First-principles data

| crystal | space group | case | lab value | functional | result |
|---|---|---|---|---|---|
| hexagonal cadmium telluride | P6<sub>3</sub>mc, hexagonal | - | CdTe (P63mc): band gap = 1.47 eV (film, UV-Vis absorption) | HSE06+D3 | theoretical band gap 1.72 eV |
| BaSr2MgSi2O8 | P-3m1 | (0001) surface | - | r2SCAN | surface energy 1.10 J/m2 |